First-principles data

Q: What does revPBE give for TiW (Cmmm) (remark: without LO-TO splitting)?
A: The highest Γ-point phonon frequency is 234 cm^-1.

Task: estimate the PBE+D3(BJ)+U result for RbZn2AsS (I-4m2).
Answer: calculated energy gap 0.45 eV

Q: What does DFT (PBEsol) give for ordered Sn0.25Si0.75O2 (P2/m) (+1.6% biaxial strain in the (001) plane, other dimensions held)?
A: The calculated energy gap is 2.62 eV.

Q: What does PBE+D3(BJ) give for InGa3Se4 (P3m1) (-1.5% biaxial strain in the (0001) plane, other dimensions held)?
A: The electron band mass is 0.10 m_0.

Task: estimate the r2SCAN+D4 result for GaAlN2 (P3m1).
Answer: calculated Eg (direct) 3.383 eV

Q: What does RPBE give for AgLiTa2O6 (Cmmm) (at 3 GPa)?
A: The electron band mass is 0.42 m_0.

Q: What does PET-OMAD-S+D3(BJ) (machine-learned potential) give for ordered BiTe0.5Se0.5 (P3m1)?
A: The elastic stiffness coefficient c44 is 37.93 GPa.

Q: What does PET-MAD-S 1.6 (machine-learned potential) give for Ir3Ge7 (Im-3m)?
A: The volume is 16.6 Å³ per atom.

Task: estimate the PET-OMat-S (machine-learned potential) result for PtIr2NiSi4 (Pm).
Answer: volume 14.2 Å³ per atom

Task: estimate the DFT (PBE) result for PbHgSSe (Pmm2).
Answer: volume 28.2 Å³ per atom

Task: estimate the r2SCAN meta-GGA result for tetrataenite (NiFe) (-1% biaxial strain in the (001) plane).
Answer: near-Fermi-level density of states (DOS, window half-width ≈ 0.2 eV) 0.570 states/eV per atom, mean Fermi velocity ⟨vF⟩ 5.473 10⁵ m/s, spin polarisation of the electronic states near the Fermi level -55.41 %, largest single-site spin moment (m_max) 2.894 μ_B, energy difference ΔE with respect to the unstrained lattice 2.072 meV atom⁻¹ and mean in-plane stress σ∥ (positive = tensile) -3.114 GPa
In the lab, unstrained Fe0.5Ni0.5 (alloy, Fm-3m) shows an ordered moment of 2.6 μB (for Fe, neutron diffraction and magnetometry).

Q: What does MACE-MPA-0 (machine-learned potential) give for NaHF2 (R-3m)?
A: The volume is 12.7 Å³ per atom.
In the lab, NaHF2 (R-3m) shows a volume of 11.98 Å³/atom (diffraction).